Simulation summary

At the PBE+D3(BJ) level, an aluminum-for-zinc substitution (site 1 of 2) in ordered Mg0.5Zn0.5O [P3m1] (1 in 8) shows a calculated widest gap near the Fermi level of 1.586 eV and a calculated gap between filled and empty levels of 0.000 eV. Measurements on Mg0.5Zn0.5O (alloy) find a band gap of 4.5 eV (film).

According to PBE, an aluminum-for-silicon substitution (next to 2 Co and 2 Ni) in CoNi2Si6 [Immm] (1 in 24) (remark: doubtful: it includes the strain energy of another functional's geometry) has a substitution energy of -0.40 eV.

At the PBE level, PtAl3 [Pm-3m] shows a volume of 15.2 Å³ per atom.

At the PBEsol level, rutile magnesium difluoride (110) [P42/mnm] (13.1 Å film) shows a mean distance to the nearest neighbour of 1.957 Å, a distance between the film's outermost nuclei of 12.51 Å and a shortest distance between two atoms of 1.901 Å.

According to optB88-vdW, Al [Fm-3m] has a longitudinal speed of sound in a polycrystal of 5.702 km/s, a transverse speed of sound in a polycrystal of 2.413 km/s and an elastic Debye temperature of 317.5 K. When it is measured, the longitudinal speed of sound is 6.42 km/s (298 K, rolled), the transverse speed of sound is 3.1 km/s (torsion wave in bar) and the Debye temperature is 394 K (fcc).

According to PBEsol, NaCl-type stannous selenide (remark: doubtful) has an elastic constant C11 of 148.8 GPa, an elastic constant C12 of 14.03 GPa and an elastic constant C44 of 17.50 GPa.

According to LDA, L10 CoNi (110) (5.1 Å film) has a surface energy of 3.49 J/m².

At the HSE06@PBE level, the (11-20) surface of ZnSiN2 [R3m] (9.2 Å film) shows a calculated smallest direct gap of 2.573 eV.

At the r2SCAN+D3(BJ) level, a neutral silver vacancy in AgAu7 [Fm-3m] (32-atom cell) shows a density of states within about 0.4 eV of the Fermi level of 0.267 states/eV per atom.

At the PET-OMat-S (machine-learned potential) level, Ag4In3Sn [Pmm2] shows an energy of formation of -0.02 eV per atom.

At the HSE06@PBE level, ordered Mg0.25Zn0.75S [P3m1] shows a calculated widest gap near the Fermi level of 3.556 eV and a calculated gap between filled and empty levels of 3.556 eV. Measurements on Mg0.25Zn0.75S (alloy, P63mc) find a band gap of 3.95 eV (film, 300 K, optical transmission).

According to rigid-ion Morse (force field), ordered CaZr0.5Ti0.5O3 [I4/m] has a highest zone-centre vibration of the computed cell of 933.8 cm⁻¹.

At the AM05 level, wurtzite germanium carbide shows a volume of 12.1 Å³ per atom.

At the r2SCAN level, the (110) surface of GaP (gallium monophosphide) (5.8 Å film) shows an electron affinity of 4.96 eV. Measurements on it find an electron affinity of 3.45 eV (single crystal, (110) face, cleaved surface, approximate preliminary value, photoemission).

At the r2SCAN level, S substituting for N (site 5 of 5) in Ta4W2CN5 [Pm] (1 in 10) shows a lattice constant a of 5.319 Å, a lattice constant b of 2.927 Å, a lattice constant c of 9.084 Å, a mean distance from the doped site to its 5 nearest neighbours of 2.371 Å and a change in volume per atom of 3.939 %.

At the PBE level, the (100) surface of monoclinic AlNbO4 [C2/m] (11.6 Å film) shows a calculated band gap of 3.33 eV.